Calculated properties

With r²SCAN+D3(BJ), we obtain for diarsenic trisulfide (As2S3) (space group No. 11) a mean distance from the As site to its 5 nearest neighbours of 2.520 Å. With MACE-MPA-0 (machine-learned potential), we obtain for YCoNi3Sn6 intermetallic (space group No. 8) (-1% biaxial strain in the (001) plane) a volume of 19.4 Å³/atom. With SevenNet-0 (machine-learned potential), we obtain for Al2In3N2As3 (space group No. 160) (+2.4% biaxial strain in the (0001) plane) an energy relative to the unstrained cell of 8.897 meV/atom and a mean in-plane stress, positive in tension of 2.745 GPa. With DFT (PBEsol), we obtain for NiTi intermetallic (space group No. 157) (at 2 GPa) a magnetic moment of 0.00 μB/atom. Calculations on NiCu5Pd3 intermetallic (space group No. 44) with WC yield a density of states within about 0.2 eV of the Fermi level of 0.664 states/eV per atom. Calculations on C3H3BrO2 (space group No. 36) (at 1 GPa) with PBEsol+D4 yield a hole mass (harmonic mean over directions) of 3.911 m_e. Calculations on Ti4FeCu3 intermetallic (space group No. 123) with EAM (force field) yield a lowest optical phonon at the zone centre (negative if imaginary) of 96.57 cm⁻¹. With DFT (PBEsol), we obtain for Hg2PbSe2Te (space group No. 71) a density of states within about 0.2 eV of the Fermi level of 0.331 states/eV per atom. With r2SCAN meta-GGA, we obtain for titanium iridium germanide (TiIrGe) (space group No. 189) a volume of 15.2 Å³/atom. Calculations on Al8P2As4BiSb (space group No. 121) with mBEEF yield an electron effective mass of 0.33 m_e. Calculations on Ni4PdIrGe4Si2 (space group No. 107) (+1.6% biaxial strain in the (100) plane) with r2SCAN meta-GGA yield a density of states within about 0.4 eV of the Fermi level of 0.460 states/eV per atom, an energy relative to the unstrained cell of 5.247 meV/atom and a mean in-plane stress, positive in tension of 3.778 GPa. Calculations on Ru3Co (space group Imm2) with DFT (PBEsol) yield a volume of 12.6 Å³/atom. With r2SCAN meta-GGA, we obtain for TiLi2Na2S2O2 (space group No. 12) (at 16 GPa) a longest distance from O to its first shell of neighbours of 2.032 Å and a change in volume of -16.63 %. Calculations on 4H-germanium (space group No. 194) (+2% uniaxial strain along [0001]) with GFN1-xTB (tight binding) yield an energy relative to the unstrained cell of 3.166 meV/atom and a uniaxial stress, positive in tension of 2.028 GPa. Calculations on germanium(IV) selenide (GeSe2) (space group No. 205) with HSEsol yield a computed band gap of 0.00 eV. In the lab, GeSe2 (amorphous) shows an optical gap of 2.18 eV (298 K, Tauc gap). With HSE06 hybrid DFT, we obtain for Al2Rb2Se3S (space group No. 1) (at 1 GPa) a computed band gap of 3.90 eV. Calculations on MgCuAgZn6 (space group Cm) with DFT (PBEsol) yield a volume of 14.4 Å³/atom. Calculations on barium palladium gold phosphide (Ba2Pd4AuP3) (space group No. 115) with SevenNet-l3i5 (machine-learned potential) (remark: without LO-TO splitting) yield a highest zone-center phonon of 261 cm-1. With MACE-MPA-0 (machine-learned potential), we obtain for Y2LuHf3Ir6 (space group Immm) (remark: without LO-TO splitting) a highest zone-center phonon of 197 cm-1. Calculations on lanthanum iron silicide (LaFeSi) (space group No. 129) (+3% biaxial strain in the (100) plane, other dimensions held) with DFT (PBEsol) yield a computed band gap of 0.00 eV. Calculations on Sc4CdP4Se (space group No. 160) with PET-MAD-S 1.6 (machine-learned potential) yield a formation energy of -1.10 eV/atom. With DFT-LDA, we obtain for rocksalt barium monosulfide a computed band gap of 1.85 eV. In the lab, BaS (Fm-3m) shows a band gap of 3.81 eV (an indirect gap, at an unstated temperature). With rev-vdW-DF2, we obtain for Ti2PtS6 (space group P-3m1) (on the lattice of Hf2PtS6) (remark: doubtful: a control may not isolate what it is meant to, or may not be quite as described) an elastic constant C44 of 10.82 GPa. With HSE06 hybrid DFT, we obtain for calcium vanadium oxide (Ca3V2O7) (space group No. 139) (on the lattice of Sr3V2O7) a magnetic moment of 0.17 μB/atom. With PET-OMat-S (machine-learned potential), we obtain for Mo2VSi3C6 (space group No. 156) a formation energy of 0.16 eV/atom. With DFT (PBEsol), we obtain for copper thallium telluride (CuTlTe2) (space group No. 122) a density of states within about 0.2 eV of the Fermi level of 0.125 states/eV per atom. With PET-OMat-S (machine-learned potential), we obtain for Ga4N2PAs (space group No. 156) (P3m1 order with 30% unlike pairs) a formation energy of -0.15 eV/atom. With DFT-LDA, we obtain for neptunium rhodium germanide (NpRh2Ge2) (space group No. 139) (+1.5% uniaxial strain along [001]) a magnetic moment of 0.81 μB/atom. Calculations on Lu2S2Te (space group Immm) (on the lattice of Y2S2Te) with HSE06 hybrid DFT yield a computed smallest direct gap of 3.077 eV. Calculations on tetragonal barium molybdate(VI) (+3% uniaxial strain along [100], other dimensions held) with DFT (PBEsol) yield a hole mass (harmonic mean over directions) of 3.137 m_e, an energy relative to the unstrained cell of 3.686 meV/atom and a uniaxial stress, positive in tension of 2.714 GPa. With HSE06 hybrid DFT, we obtain for aluminum lanthanum silicide (Al2LaSi2) (space group No. 123) (remark: doubtful) a density of states within about 0.2 eV of the Fermi level of 0.355 states/eV per atom. With DFT-LDA, we obtain for SiH8 (space group No. 119) (remark: without LO-TO splitting) a highest zone-center phonon of 4055 cm-1.